compound; space group; system; theory; remark; result; observed
K4Li4Te3S; I4mm; -; DFT-PBEsol; -; bulk modulus 21 GPa; -
Mg2La; Fd-3m; -; DFT-r2SCAN; -; volume 28 Å³ per atom; volume = 28.27 Å³/atom (diffraction)
GaBP₂; P3m1, no. 156; -; DFT-PBE; -; lowest optical phonon at the zone centre (negative if imaginary) 116.3 cm⁻¹; -
cesium silver antimony chloride double perovskite; Fm3̄m, no. 225; -; PET-OMAD-S (machine-learned potential); -; bulk modulus 30 GPa; -
zinc blende boron phosphide; F4̄3m, no. 216; at 5 GPa; PBEsol on HSE06 bands with spin–orbit coupling; -; "electron mobility at 300 K (mean over directions) 1335 cm²/(V s); hole mobility at 300 K (mean over directions) 988.5 cm²/(V s)"; "BP (sphalerite, F-43m) at ambient pressure: hole mobility = 70 cm²/(V s) (300 K, low-temperature form); BP (zincblende, F-43m) at ambient pressure: electron mobility = 40 cm²/(V s) (300 K, approximate)"
hexagonal close-packed lutetium; -; at 2 GPa; DFT-r2SCAN; -; "density of states within about 0.2 eV of the Fermi level 1.570 states/eV per atom; Drude plasma energy (mean over directions) 4.326 eV; Drude plasma energy (in the basal plane) 3.615 eV; Drude plasma energy (along c) 5.478 eV; resistivity times mean free path, ρλ (mean over directions) 9.726 10⁻¹⁶ Ω m²; resistivity times mean free path, ρλ (in the basal plane) 14.51 10⁻¹⁶ Ω m²"; -
rubidium indium diselenide; R3̄m, no. 166; -; DFT (LDA); doubtful: it includes the strain energy of another functional's geometry; formation energy -0.8 eV per atom; -
TaTiC; P3m1, no. 156; -; DFT-PBEsol; -; lowest optical phonon at the zone centre (negative if imaginary) 169.1 cm⁻¹; -
GaAl3N4; P-4m2; -; PBEsol on HSE06 bands with spin–orbit coupling; -; "electron mobility at 300 K (mean over directions) 534.8 cm²/(V s); electron mobility at 300 K (in the basal plane) 486.8 cm²/(V s); electron mobility at 300 K (along c) 630.7 cm²/(V s); electron mobility at 300 K (along the stress) 630.7 cm²/(V s); electron mobility at 300 K (across the stress, on average) 486.8 cm²/(V s); hole mobility at 300 K (mean over directions) 31.77 cm²/(V s)"; Al0.75Ga0.25N (alloy, P63mc): electron mobility = 24 cm²/(V s) (film, 7.3e+18 carriers per cm³, n-type, Si-doped), electron mobility = 26 cm²/(V s) (film, 5.6e+18 carriers per cm³, n-type, Si-doped), electron mobility = 21.1 cm²/(V s) (film, 9.5e+18 carriers per cm³, n-type, Si-doped)
ScAlN2; R3m; -0.5% uniaxial strain along [1-100]; DFT-PBEsol; -; volume 12 Å³ per atom; -
hcp scandium; -; -; PET-OMAD-S (machine-learned potential); -; volume 24 Å³ per atom; volume = 24.81 Å³/atom (diffraction)
ZrHfNb₂N₄; P6̄m2, no. 187; -; DFT-PBEsol; -; volume 11 Å³ per atom; -
Ga₄PN₃; P4̄3m, no. 215; -; PET-OMAD-S (machine-learned potential); -; "shear modulus (Hill average) 78.29 GPa; Young's modulus (Hill average) 198.2 GPa; highest zone-centre vibration of the computed cell 556.8 cm⁻¹; energy of mixing from GaP and GaN in the F-43m structure 192.9 meV/atom; Poisson's ratio (Hill average) 0.266; Vickers hardness (empirical estimate) 11.82 GPa"; -
TaW₂; P3̄m1, no. 164; -; DFT (LDA); -; "density of states within about 0.2 eV of the Fermi level 0.423 states/eV per atom; mean Fermi velocity 7.928 10⁵ m/s"; -
LiIrGa2; Fm-3m; -; DFT-PBEsol; -; "elastic constant C44 89.06 GPa; Poisson's ratio (Hill average) 0.359"; -
gray tin (tin); -; at 6 GPa; LDA+SOC; -; density of states within about 0.2 eV of the Fermi level 0.046 states/eV per atom; -
hexagonal rhenium diboride; -; -; PET-OMAD-S (machine-learned potential); -; formation energy -0.5 eV per atom; -
In₄P₃As; P4̄m2, no. 115; -; DFT-PBEsol; -; "lowest optical phonon at the zone centre (negative if imaginary) 51.62 cm⁻¹; mean lattice thermal conductivity at 300 K 32.62 W/(m K); lattice thermal conductivity across the c axis at 300 K 35.58 W/(m K); lattice thermal conductivity along the c axis at 300 K 26.72 W/(m K); mean lattice thermal conductivity at 300 K with a single isotope of each element 32.74 W/(m K)"; -
HfMoTi₂N₄; P4mm, no. 99; -; r2SCAN+SOC; -; density of states within about 0.2 eV of the Fermi level 0.477 states/eV per atom; -
Rb₃LiI₄; Pm3̄m, no. 221; -; DFT-PBEsol; -; bulk modulus 12 GPa; -
Sc2SbP; P4/mmm; -; PET-OMAD-S (machine-learned potential); -; volume 21 Å³ per atom; -
ScTiRu₂; P4/mmm, no. 123; -; DFT-PBE; -; computed band gap 0.0 eV; -
ThCr2Si2-type BaPd2As2; I4/mmm; -; DFT-PBEsol; without LO-TO splitting; highest zone-center phonon frequency 182 cm⁻¹; -
Li₂PtCl₆; Fm3̄m, no. 225; -; WC; -; volume 23 Å³ per atom; -